Ti1 W7 in Pm-3, no. 200 by PET-OMAD-S (machine-learned potential) => volume 16 Å³/atom
B2 P1 Sb1 in R3m, no. 160, (0001) in-plane biaxial strain of +2% by rev-vdW-DF2 => volume 16 Å³/atom
cubic perovskite cesium strontium chloride by MACE-MPA-0+D3(BJ) (machine-learned potential) => volume 36 Å³/atom
hawleyite (cadmium(II) sulfide), ε_[111] = +2.4%, uniaxial by PBE+D4 => volume 25 Å³/atom; vs experiment: unstrained CdS (F-43m): volume 24.81 Å³/atom (diffraction)